Task: estimate the PBEsol+SOC result for Sr2MnO2Cl2 (space group I4/mmm) (-0.8% uniaxial strain along [001]).
Answer: near-Fermi-level density of states (DOS, window half-width ≈ 0.2 eV) 0.302 states/eV per atom, maximum local spin moment 4.078 μB and largest orbital moment magnitude on any atom 0.008 μB

Task: estimate the DFT (LDA) result for MoSnTe4 (space group Pmmn) (remark: doubtful: it includes the strain energy of another functional's geometry).
Answer: formation energy from the elements -0.02 eV per atom

Q: What does PET-MAD-S 1.6 (machine-learned potential) give for In2S2Te (space group I41md)?
A: The shear modulus (VRH average) is 12.16 GPa, the polycrystalline Young's modulus (Hill) is 30.04 GPa, the elastic modulus C11 is 39.03 GPa, the elastic modulus C12 is 9.73 GPa, the elastic modulus C13 is 10.26 GPa and the elastic modulus C33 is 32.50 GPa.

Task: estimate the BLYP result for AuGeAs2 (space group C2/m) (at a pressure of 10 GPa).
Answer: volume per atom 19.9 Å³/atom

Q: What does DFT (r2SCAN) give for InBN2 (space group P-4m2) (-1.5% equibiaxial strain in (110))?
A: The lowest optical phonon frequency at Γ (imaginary shown as negative) is 249.9 1/cm, the mean κ_lat (T = 300 K) is 30.84 W/(m K), the lattice thermal conductivity perpendicular to the c axis at 300 K is 32.62 W/(m K), the c-axis component of the lattice thermal conductivity tensor at 300 K is 27.27 W/(m K) and the mean κ_lat of the monoisotopic crystal at T = 300 K is 31.03 W/(m K).

Experimentally, Cd0.5Zn0.5S0.5Se0.5 (wurtzite, P63mc) has a band gap of 2.43 eV (film, 300 K, optical transmission).
Q: What does hybrid DFT (HSE06) give for ZnCdSSe (space group Pmm2)?
A: The calculated lowest direct bandgap is 2.019 eV.

Task: estimate the DFT (r2SCAN) result for Sn2Sr4Si3Ge (space group Cm).
Answer: volume per atom 27.4 Å³/atom

Q: What does hybrid DFT (HSE06) give for AgICl6 (space group Fm-3m)?
A: The calculated E_gap is 0.59 eV.

Task: estimate the DFT-PBEsol result for LiYLa4S8 (space group I-4).
Answer: bulk modulus 72 GPa

Task: estimate the DFT (r2SCAN) result for BaAs2Sb (space group C2/m).
Answer: formation energy from the elements -0.73 eV per atom

Task: estimate the DFT (LDA) result for SnCaS2 (space group P4/mmm).
Answer: shear modulus (VRH average) 36.05 GPa, polycrystalline Young's modulus (Hill) 91.48 GPa, elastic modulus C11 117.2 GPa, elastic modulus C12 59.17 GPa, elastic modulus C13 20.68 GPa and elastic modulus C33 158.2 GPa

Q: What does SCAN+rVV10 give for Al2AsSb (space group P-4m2)?
A: The volume per atom is 25.8 Å³/atom.

Task: estimate the DFT (LDA) result for PbSnAg2Br6 (space group Cm) (remark: doubtful).
Answer: electron effective mass 0.56 mₑ

Task: estimate the r2SCAN+rVV10 result for V3Ni2 (space group I4/mmm).
Answer: volume per atom 11.8 Å³/atom

Task: estimate the hybrid DFT (HSE06) result for YCo3B2 (space group P6/mmm) (at 20 GPa) (remark: without LO-TO splitting).
Answer: top zone-centre optical mode 681 1/cm

Q: What does MACE-MPA-0 (machine-learned potential) give for Sc2YMgO (space group P4/mmm)?
A: The volume per atom is 19.9 Å³/atom.